Computed values

Crystal  Symmetry  Case  experiment  Method  Remark  Result
CGe2Si2Sn  Imm2  (001) biaxial strain, ε = +2.4%  -  PET-OMat-S (machine-learned potential)  -  volume 20 Å³/atom
CoNiTe2  P-3m1  +2% axial strain in the [0001] direction  -  SevenNet-l3i5 (machine-learned potential)  -  energy relative to the unstrained cell 3.072 meV/atom; uniaxial stress, positive in tension 2.669 GPa
As3Ga2PSb2  Cm  -  -  PBEsol+D3  doubtful  density of states within about 0.2 eV of the Fermi level 0.090 states/eV per atom
half-Heusler IrMnSb  -  -2.4% axial strain in the [001] direction  -  DFT (PBEsol)  -  volume 18 Å³/atom
C15 Al2Sc  Fd-3m  -  -  LAK  -  density of states within about 0.2 eV of the Fermi level 0.536 states/eV per atom
GeO7Sc2Si  Cm  -  -  rigid-ion Morse (force field)  without LO-TO splitting  highest zone-center phonon frequency 1041 cm-1
ordered KCl0.75Br0.25  R-3m  -  -  DFT (r2SCAN)  -  lowest optical phonon at the zone centre (negative if imaginary) 52.71 cm⁻¹; mean electronic relative permittivity 2.303
SSeSn  P63mc  (0001) biaxial strain, ε = +0.75%  SSeSn (alloy, P-3m1): band gap 1.59 eV (nanostructure, diffuse reflectance)  PBE+D3  -  calculated band gap 0.5 eV
Mg6S7Zn  R-3m  -  -  PET-OMat-S+D3(BJ) (machine-learned potential)  -  volume 17 Å³/atom
CrMo3O12  Pm  +1% strain along [010], no Poisson relaxation  -  rVV10  -  calculated band gap 1.0 eV
In2GaAlO6  R3  +1% uniaxial strain along [0001]  -  MACE-MPA-0+D3(BJ) (machine-learned potential)  -  energy relative to the unstrained cell 0.723 meV/atom; uniaxial stress, positive in tension 2.101 GPa
C3CrMoTa  P3m1  -  -  DFT (PBE)  -  net magnetic moment 0.3 μB/atom